Crystal & Symmetry & System & observed & Theory & V/N [Å3/atom] \\
\hline
monoclinic Sc₄PAsBiSb & P2/m & - & - & r2SCAN meta-GGA & 23 \\
Ca2ScO3 & Immm & - & - & DFT-LDA & 12 \\
trigonal Sn₄Mg₂Se₅Te & P3m1 & - & - & DFT-LDA & 25 \\
monoclinic Lu₃YO₈ & Cm & - & - & r2SCAN meta-GGA & 12 \\
epsilon-Mn & - & - & Mn (I-43m): volume 12.21 Å³/atom (298 K, diffraction) & DFT-LDA & 10 \\
hexagonal Pt₃YB₂ & P6/mmm & - & - & r2SCAN+SOC & 14 \\
monoclinic In₂Ag₃Au & Pm & - & - & SOGGA11 & 20 \\
rhombohedral Ga₂AuLa & R-3m & -3% biaxial strain parallel to (0001) & - & HSE06 hybrid DFT & 22 \\